Simulation summary

Formula & Space group & Method & Formation energy from the elements [eV per atom] & measured \\
\hline
wurtzite ZnO & - & optB88-vdW & -1.6 & formation enthalpy -350 kJ/mol (wurtzite, 300 K) \\
Ru$_{2}$Si$_{2}$U & I4/mmm, No. 139 & PBEsol & -0.6 & - \\
calcite-type NiCO$_3$ & - & vdW-DF2 & -1.3 & formation enthalpy -664 kJ/mol, or -1.376 eV/atom (298 K) \\
alpha-Na$_2$MoO$_4$ & - & BLYP & -2.2 & formation enthalpy -368 kcal/mol (298 K) \\
AsSeI & P2$_1$/c, monoclinic & PBE & -0.2 & - \\
YGa$_2$ & P6/mmm, hexagonal & PBEsol & -0.7 & formation enthalpy -204.3 kJ/mol (powder, high-temperature direct synthesis calorimetry) \\
TbB$_4$ & P4/mbm, tetragonal & MS2 & -0.6 & - \\
delafossite CoPdO$_2$ & R$\bar{3}$m, rhombohedral & LDA & -1.1 & - \\
orthorhombic PdS$_2$ & - & SCAN & -0.4 & formation enthalpy -81 kJ/mol (298 K, thermochemical tables) \\
Ba3P3O10Cl & Pca21 & B3LYP & -2.9 & - \\
theta-CuAl$_2$ & I4/mcm, tetragonal & AM05 & -0.2 & formation enthalpy -9.75 kcal/mol (298 K) \\
Cs$_3$Nb$_2$AsSe$_{11}$ & Cc, monoclinic & HSE06+D3 & -0.9 & - \\